Simulation summary

* BaVO₃ in Cmc2₁: r2SCAN+U calculated band gap 2.07 eV
* NaHS (sodium bisulfide) in P3₁12: HSE06 calculated band gap 4.07 eV
* Pd₈P in P6̄2m: PBEsol calculated band gap 0.00 eV
* LaSbTe in Pnma: HSE06 calculated band gap 0.00 eV
* CsNaBiSb in P2₁2₁2₁: HSE06 calculated band gap 0.44 eV
* RbFe2As2 in I4/mmm: r²SCAN calculated band gap 0.18 eV [experimental value: band gap 0 eV (a metal, no gap)]
* Na₃Bi₂O₂F₅ in I4/mmm: DD-r2SCANH with spin-orbit coupling calculated band gap 6.52 eV
* Ca(BH₄)₂ (calcium borohydride) in C2: HSE06 calculated band gap 6.44 eV
* LT-magnesium nickel hydride: an optimally tuned hybrid calculated band gap 2.51 eV [experimental value: band gap 1.68 eV (low-temperature monoclinic, powder, resistivity and reflection)]
* YbUTa₃Ge₄ in P2₁: r²SCAN calculated band gap 0.00 eV
* Y₂FeIr₃ in P6₃/mmc: r²SCAN calculated band gap 0.00 eV
* Hf₂SnS₆ in P3̄m1: evGW0 calculated band gap 2.15 eV
* Tl₃NbS₄ in I4̄3m: HSEsol calculated band gap 3.04 eV [experimental value: optical gap 2.5 eV (optical transmittance edge)]
* Cs₂Ag₂ZrTe₄ in P4₂/mcm: HSE06 calculated band gap 2.10 eV
* K₄BaF₆ in C2/m: HSE06 calculated band gap 7.83 eV
* FeMo2O6 in P-421m: r2SCAN+U calculated band gap 0.27 eV
* LuAgS₂ in I4₁md: HSE06 calculated band gap 1.89 eV
* Li2MnCr2F10 in P42nm: r2SCAN+U calculated band gap 2.96 eV
* RuO(PO₄) in C2/c: HSE06 calculated band gap 1.88 eV
* CdCl2-type cobalt dichloride: HSE06 calculated band gap 4.17 eV [experimental value: optical gap 3.35 eV (single crystal, charge-transfer absorption edge)]
* AlMoO₄ in Cmmm: r2SCAN+U calculated band gap 1.78 eV
* BeAlB in F4̄3m: HSE06 calculated band gap 0.24 eV
* NdBr2F in P63/mmc: GW (G0W0 from r2SCAN) (remark: 4f levels left out) calculated band gap 6.36 eV
* Zr₂Al₃Si in P6₃/mmc: r²SCAN calculated band gap 0.00 eV
* LiSiB in F4̄3m: HSE06 calculated band gap 0.68 eV
* Ca₂PI in R3̄m: r2SCAN+rVV10 calculated band gap 1.90 eV
* RbGe₃AsS₅ in P1: HSE06 calculated band gap 2.08 eV
* In₂TiBr₆ in P3̄1m, start: r²SCAN: GW (G0W0 from r2SCAN) calculated band gap 1.30 eV
* Na₂LaBiS₄ in C2: HSE06 with spin-orbit coupling calculated band gap 1.15 eV
* orthorhombic BaCl2 in Pnma: HSE06 calculated band gap 6.30 eV
* Y₃CrO₆ in R3̄: r2SCAN+U calculated band gap 3.35 eV
* YbTaO₄ (ytterbium tantalate) in P2/c: HSE06 calculated band gap 4.61 eV